DFT results

Crystal  Symmetry  Case  Method  Remark  Atomic volume [Å3/atom]  measured
zinc-blende lead sulphide  -  -  DFT (LDA)  -  34.7  PbS (Fm-3m): volume 25.91 Å³/atom (150 K, diffraction)
ErAuCu4  F-43m  under biaxial strain of -2.4% in the (001) plane  DFT-PBEsol  -  14.0  -
Mg5InAl  P4/mmm  -  SevenNet-0 (machine-learned potential)  -  23.8  -
Na2PdH6  Fm-3m  -  DFT-PBEsol  -  10.6  -
K3Pr2YS6  C2/m  -  DFT-PBEsol  -  26.2  -
Zn2CdSe3  I212121  -  PET-OMat-S (machine-learned potential)  -  22.9  -
NbCuNi6  Cmmm  -  DFT-HSE06  -  11.4  -
Zn5S2SeTe2  R3m  +1.5% [1-100] uniaxial strain  MACE-MPA-0+D3(BJ) (machine-learned potential)  -  23.7  -
LaScP2  P4/mmm  -  HSE12s  -  23.6  -
Ti4C3N  Cmmm  -  DFT (LDA)  -  9.5  -
pyrochlore Lu2V2O7  Fd-3m  9 GPa  MACE-MPA-0 (machine-learned potential)  -  10.8  -
GaPSiTe  P3m1  -  PBEsol+D3(BJ)  doubtful: it relaxed to a cell whose proportions differ from the given one's by over 8%  22.4  -
Lu3NbO7  Cmcm  -  r2SCAN+D3(BJ)-ATM  -  12.4  -
Hg2SSe  P-4m2  -  r2SCAN+D3(BJ)  -  27.4  -
MnFeCo2Ni8  Fmm2  -  MACE-MPA-0 (machine-learned potential)  -  11.2  -
Ag2Ga2S3Te  C2  under biaxial strain of -1.5% in the (010) plane  PET-OMat-S (machine-learned potential)  -  24.0  -